Computed values

Ag2ZnGeS4 in I-42m by r²SCAN, without spin-orbit coupling, over all directions → mean electron effective mass 0.20 m_e
Ag6Zn2Si in P-62m by r²SCAN → volume 16.1 Å³/atom
KLi2Al3AsP3 in Imm2, (001) surface by r²SCAN+rVV10 → surface energy 0.44 J/m2
Ba3Ti3O8 in P-1 by r²SCAN+U → bulk modulus 135 GPa
RbAu in Pm-3m by r²SCAN → volume 34.5 Å³/atom; vs experiment: volume 34.41 Å³/atom (293 K, diffraction)
SrBi2O4 in C2/m by r²SCAN with the gap of HSE06, with independent particles → film's extinction coefficient k at 193 nm 1.18, film's refractive index n at 193 nm 2.23
Ba2VSbO6 in Fm-3m, temperature: 300, grain: 50 by Boltzmann equation in PET-OMat, on a structure that the potential relaxed and DFT didn't → share of the lattice thermal conductivity that is tunnelling between modes at 300 K by the Boltzmann equation in a learned potential 8.00 %, share of the heat-carrying phonons' scattering that is by four-phonon collisions at 300 K by the Boltzmann equation in a learned potential 7.3 %, free path beyond which half of the heat is carried at 300 K by the Boltzmann equation in a learned potential 14.0 nm, lattice thermal conductivity along a at 300 K by the Boltzmann equation in a learned potential 5.01 W/(m K), lattice thermal conductivity along b at 300 K by the Boltzmann equation in a learned potential 5.01 W/(m K), lattice thermal conductivity along c at 300 K by the Boltzmann equation in a learned potential 5.01 W/(m K)
Li2HgSiSe4 in Pmn2_1 by HSE → computed band gap 2.40 eV